Calculated properties

According to PBEsol+DMFT, BaNiSe₃ [P6₃/mmc] has a largest paramagnetic-state d-shell local moment at long times of 0.137 Bohr magnetons, a max. d-shell μ_inst of 0.979 Bohr magnetons and an effective mass enhancement of 1.133.
According to r²SCAN, LiTlZrF₆ [P312] has an electron effective mass m* of 1.20 m0.
At the r²SCAN level, HgTlGaSnBr₄ [Cm] shows an electron effective mass m* of 0.37 m0.
At the r²SCAN level, In₇Sn₂ [P3̄1m] shows a mean atomic volume of 26.5 Å³ per atom.
According to LC-ωPBE, In6NP4As [P3m1] has a theoretical minimum direct band gap of 4.225 eV.
According to r²SCAN+D3(BJ)-ATM, Cs₂TeCl₄IBr [I4mm] has a heat of formation of -1.49 eV per atom.
According to GGA-PBEsol, niobium diarsenide [C2/m] ((001) plane strained biaxially by +1.5%) (remark: without LO-TO splitting) has a highest phonon wavenumber at q = 0 (without LO–TO splitting) of 286 cm^-1. Experiment gives unstrained NbAs2 (monoclinic, C2/m) a highest zone-centre phonon of 300 cm⁻¹ (single crystal, 10 K, polarized Raman scattering).
According to PET-OMAD-S (machine-learned potential), Mo2GaC [P-6m2] (remark: without LO-TO splitting) has a highest phonon wavenumber at q = 0 (without LO–TO splitting) of 662 cm^-1.
At the r²SCAN level, Mg3Zn2S3Se2 [R3m] (at 2 GPa) shows an ε(0) of 7.2.
At the HSE level, Ti₂Sn₃S₄Se₆ [P3m1] shows a theoretical minimum direct band gap of 0.455 eV.
At the GFN1-xTB (tight binding) level, SnSi₃ [R3m] ((0001) plane strained biaxially by -0.8%) shows an energy relative to the unstrained structure of 1.366 meV/atom and an average in-plane normal stress (+ tensile, − compressive) of -1.152 GPa.
According to GGA-PBEsol, Na3VS2Se2 [Cmm2] has a heat of formation of -0.90 eV per atom.
According to vdW-DF2, Cu₂Si [Immm] (remark: doubtful: it relaxed to a cell whose proportions differ from the given one's by over 8%) has a heat of formation of 0.23 eV per atom.
According to HSE, TaNiGa [F4̄3m] ((001) plane strained biaxially by +1%) (remark: without LO-TO splitting) has a highest phonon wavenumber at q = 0 (without LO–TO splitting) of 270 cm^-1.
At the PET-OMat-S (machine-learned potential) level, BaPdTe [F-43m] (remark: doubtful: the cell is unstable against strain in DFT) shows a second-order elastic constant C11 of 85.21 GPa, a second-order elastic constant C12 of 25.83 GPa and a second-order elastic constant C44 of -97.51 GPa.
According to r²SCAN+D3(BJ), Cd₂N₂SeS₅ [P1] has a mean atomic volume of 18.7 Å³ per atom.
According to GGA-PBEsol, ZrCo₃B [Pm3̄m] (remark: without LO-TO splitting) has a highest phonon wavenumber at q = 0 (without LO–TO splitting) of 691 cm^-1.
According to r²SCAN, BaAu₂InSn [I4̄m2] has a basal-plane resistivity due to electron-phonon scattering at 300 K of 19.46 micro-ohm cm, a c-axis electron-phonon resistivity at 300 K of 48.29 micro-ohm cm, an electron-phonon mass enhancement parameter λ of 0.521 and an electron MFP at 300 K of 6.763 nm.
At the AM05 level, Cu₂SnSb [R3̄m] shows an electronic DOS in a window of about ±0.2 eV centered on the Fermi energy of 0.444 states/eV per atom and a mean Fermi velocity ⟨vF⟩ of 10.50 10⁵ m/s.
According to r²SCAN+D3(BJ)-ATM, SrCaAl₄O₈ [F4̄3m] has a mean atomic volume of 11.1 Å³ per atom.
At the MACE-MPA-0 (machine-learned potential) level, Sb₄Al₄P₃As₅ [Cm] shows a heat of formation of -0.13 eV per atom.
According to r²SCAN, Sc₄AsP₂Te [Cmmm] has an electronic DOS in a window of about ±0.2 eV centered on the Fermi energy of 0.258 states/eV per atom.
According to GAM, Pb₄SnS₄Se [R3̄m] ((0001) plane strained biaxially by -1%) (remark: without LO-TO splitting) has a highest phonon wavenumber at q = 0 (without LO–TO splitting) of 218 cm^-1.
At the HISS level, TaZnAl₂ [I4̄m2] shows a Debye temperature derived from elastic moduli of 459.7 K.